Calculations on trigonal AlCaLiF6 in P-31c (-1.5% biaxial strain in the (0001) plane) with GLLB-SC yield a computed direct gap E_g,dir of 13.94 eV. In the lab, unstrained AlCaLiF6 (P-31c) shows an optical gap of 11.07 eV (VUV absorption edge at 112 nm).
Calculations on tetragonal MgLiAg4La2 in P4/mmm with PET-MAD-S 1.6 (machine-learned potential) (remark: without LO-TO splitting) yield a highest-frequency Γ mode without LO–TO splitting of 223 cm-1.
With GGA-PBEsol, we obtain for cubic AlLaO3 in Pm-3m (-3% uniaxial strain along [111]) a softest optical mode frequency at q = 0 (negative if unstable) of 145.8 cm-1.
Calculations on rhombohedral AlGa2InO6 in R3 (+1.12% shear strain between [0001] and [11-20]) with GGA-PBEsol yield an elastic strain energy of 0.315 meV atom⁻¹ and a shearing stress of 0.871 GPa.
With WC, we obtain for MoReS3Se in P-6m2 (+3% biaxial strain in the (0001) plane) a density of states N(E) averaged over approximately E_F ± 0.4 eV of 0.496 states/eV per atom.
With GGA-PBEsol, we obtain for cubic Mn2VSi in Fm-3m a density of states N(E) averaged over approximately E_F ± 0.2 eV of 0.719 states/eV per atom, an avg. Fermi velocity v_F of 2.451 10⁵ m/s, a spin polarization near the Fermi level of -31.36 %, an isotropic shear modulus μ (Hill approximation) of 141.2 GPa, a VRH-averaged elastic modulus E of 356.9 GPa and a second-order elastic constant C11 of 407.6 GPa.
Calculations on LiCaN in Pnma (+2% biaxial strain in the (001) plane) with GGA-PBEsol yield a static dielectric constant ε_0 of 13.4.
Calculations on orthorhombic BiSeCl in Pnma (+3.38% shear strain between [010] and [001]) with HSE06@PBE yield a computed VBM–CBM gap of 2.30 eV.
Calculations on InAlAsSb in P3m1 with GGA-PBEsol (remark: doubtful) yield a density of states N(E) averaged over approximately E_F ± 0.2 eV of 0.036 states/eV per atom.
With GGA-PBEsol, we obtain for rhombohedral ZnGeAs2 in R3m (+1.8% shear strain between [1-100] and [0001]) (remark: doubtful: the k-mesh, or the interpolation on it, may be too coarse) a density of states N(E) averaged over approximately E_F ± 0.2 eV of 0.159 states/eV per atom and an avg. Fermi velocity v_F of 4.850 10⁵ m/s.
Calculations on orthorhombic Al4Pt in Ccce with r²SCAN yield a density of states N(E) averaged over approximately E_F ± 0.2 eV of 0.332 states/eV per atom.
With LDA, we obtain for monoclinic As2Se3 in C2/m (+3% biaxial strain in the (100) plane) an atomic volume of 23.1 Å^3/atom. Experimentally, unstrained As2Se3 (C2/m) has a volume of 23.13 Å³/atom (diffraction).
With GGA-PBEsol, we obtain for cubic CeBaNaSbO6 in F-43m (-0.5% uniaxial strain along [111]) an atomic volume of 14.8 Å^3/atom.
Calculations on orthorhombic PdSrBaO3 in Imm2 with CHGNet 0.3.0 (machine-learned potential) (remark: without LO-TO splitting) yield a highest-frequency Γ mode without LO–TO splitting of 521 cm-1.
Calculations on HfNb2TiC4 in C2/m (+1.2% biaxial strain in the (001) plane) with GGA-PBEsol yield a computed VBM–CBM gap of 0.00 eV.
With PET-MAD-S 1.6 (machine-learned potential), we obtain for monoclinic Al3In3PAs5 in Cm an enthalpy of formation of -0.49 eV per atom.
With GGA-PBE, we obtain for TiPt2CoSi4 in Pm a density of states N(E) averaged over approximately E_F ± 0.2 eV of 0.386 states/eV per atom.
With PET-OMat-S+D3(BJ) (machine-learned potential), we obtain for cubic Mg3As2 in Pn-3m (+1.6% biaxial strain in the (001) plane) (remark: without LO-TO splitting) a highest-frequency Γ mode without LO–TO splitting of 360 cm-1.
With HSE03, we obtain for trigonal SnMgN2 in P3m1 (-1% biaxial strain in the (0001) plane) a computed VBM–CBM gap of 0.51 eV. When unstrained SnMgN2 (alloy, Fm-3m) is measured, the band gap is 2.3 eV.
With GGA-PBE, we obtain for SrCaHf2O6 in I-42m (remark: doubtful) a directionally averaged hole effective mass (harmonic mean) of 0.918 m0.
Calculations on tetragonal Pb2SSe in P4/mmm with r²SCAN yield an enthalpy of formation of -0.67 eV per atom.
With GGA-PBEsol, we obtain for CuPt-ordered In2PAs (-2% biaxial strain in the (0001) plane) a softest optical mode frequency at q = 0 (negative if unstable) of 44.41 cm-1.
With GGA-PBEsol, we obtain for α-Ga2O3 (+1.5% biaxial strain in the (0001) plane) an out-of-plane strain ε_⊥ for the (0001) orientation of -1.127 %.
Calculations on trigonal AlGa3N4 in P3m1 (-2.4% biaxial strain in the (10-10) plane) with GGA-PBEsol yield a unit-cell parameter c of 10.03 angstrom, a mass per unit volume of 5.625 g/cm^3, an average nearest-neighbor distance ⟨d_NN⟩ of 1.903 angstrom, a d_min(N–first shell) of 1.870 angstrom, a longest center-to-vertex distance in the N coordination polyhedron of 1.931 angstrom and an out-of-plane strain ε_⊥ for the (10-10) orientation of 1.606 %.